* Mg2Hf2AsP3 [No. 6]: r2SCAN density of electronic states g(E) within roughly 0.4 eV on either side of the Fermi level 0.137 states/eV per atom, maximum zone-centre phonon frequency ω_max of the modelled cell 332.4 cm⁻¹, ΔH_mix relative to MgHfAs2 (R-3m) and MgHfP2 (R-3m) 3.526 meV atom⁻¹
* IrPdMg2 [No. 225]: PBEsol density of electronic states g(E) within roughly 0.2 eV on either side of the Fermi level 0.341 states/eV per atom, Fermi-surface average of vF 7.668 10⁵ m/s, direction-averaged ωp 6.376 eV, ρ × λ (directional average) 10.40 10⁻¹⁶ Ω m²
* AgCuCdSnSeS3 [No. 1]: PBEsol mean atomic volume 22.9 Å³ per atom
* CsRb3K2Tl2Te4 [No. 6]: PBEsol mean atomic volume 45.0 Å³ per atom
* Ga5PAsSb3 [No. 160]: PBEsol heat of formation -0.16 eV per atom
* Cs2AuH5 [No. 107]: PBEsol+SOC direction-averaged hole mass mh (harmonic mean) 1.341 m_e
* MgY2F8 [No. 12], uniaxial strain ε = +3% along [010]: PET-OMat-S (machine-learned potential) energy relative to the unstrained structure 6.009 meV atom⁻¹, axial stress under uniaxial loading (tensile positive) 4.746 GPa
* YAlO3 [No. 62], external pressure of 6 GPa: r2SCAN lattice constant a 5.266 angstrom, lattice parameter b 7.316 angstrom, cell length c 5.141 angstrom, theoretical density 5.496 g/cm^3, mean NN distance 1.954 angstrom, shortest Y–neighbor distance in the first coordination shell 2.237 angstrom [measured: YAlO3 (orthorhombic perovskite, Pnma) at ambient pressure: density 5.35 g/cm³; YAlO3 (perovskite, Pnma): a = 3.68 Å (cubic or pseudocubic cell, on the paper's own axes)]
* NaAlSe2 [No. 160]: r²SCAN-L average electron effective mass 0.43 m_e
* LiCu2VSe4 [No. 111]: r²SCAN+SOC (remark: doubtful) direction-averaged hole mass mh (harmonic mean) 0.718 m_e
* Ta4CuAg3Al4 [P2/m]: r2SCAN density of electronic states g(E) within roughly 0.4 eV on either side of the Fermi level 0.510 states/eV per atom, maximum zone-centre phonon frequency ω_max of the modelled cell 482.4 cm⁻¹, ΔH_mix relative to TaCuAl (Imma) and TaAgAl (Imma) 5.938 meV atom⁻¹
* Mn2CoAl [F-43m], +1.5% biaxial strain in the (110) plane: HSE06 (remark: doubtful: the run may have ended in a false, metastable or unconverged electronic or spin state) mean atomic volume 13.5 Å³ per atom
* BaSe [No. 225], at the lattice parameters of PbSe: PBEsol theoretical lowest direct band-gap energy E_dir 1.335 eV [measured: unstrained BaSe (phase not stated): smallest direct gap 3.66 eV (2 K, at X)]
* ordered Sc0.5Al0.5N [No. 129]: r2SCAN heat of formation -1.74 eV per atom
* SrAgPO4 [No. 63]: SOGGA11 direction-averaged hole mass mh (harmonic mean) 1.631 m_e
* delafossite AgInO2: BLYP theoretical lowest direct band-gap energy E_dir 0.844 eV [measured: smallest direct gap 3.0 eV (3-layer polytype, powder, diffuse reflectance)]
* rock-salt CdS [Fm-3m], +1% uniaxial strain along [110]: PBEsol mean atomic volume 19.8 Å³ per atom [measured: unstrained CdS (F-43m): volume 24.81 Å³/atom (diffraction)]
* In2SbAsS6 [No. 31]: B3LYP theoretical lowest direct band-gap energy E_dir 2.467 eV
* Rb2NaLiZn2O4 [No. 8]: AM05 heat of formation -1.43 eV per atom
* MnNi2Al [No. 225]: LDA net magnetic moment μ 0.94 Bohr magnetons per atom
* Lu2BiSbO6 [No. 146], (0001) in-plane biaxial strain of -0.5%: r2SCAN lowest zone-center optical phonon frequency (negative if imaginary) 46.82 cm⁻¹, mean clamped-ion dielectric constant 4.087, direction-averaged n(0) 2.022, birefringence (ne − no) -0.049
* Ga2Al3P3As2 [No. 160], (0001) in-plane biaxial strain of -1%: r2SCAN lowest zone-center optical phonon frequency (negative if imaginary) 53.26 cm⁻¹, mean clamped-ion dielectric constant 8.554, direction-averaged n(0) 2.925
* CoPt5Fe2 [No. 139]: r2SCAN (remark: without LO-TO splitting) maximum zone-center phonon frequency (no LO-TO splitting) 236 cm⁻¹
* LuSeCl [F-43m]: HSE06 theoretical lowest direct band-gap energy E_dir 3.088 eV, optical transition energy (median) 7.382 eV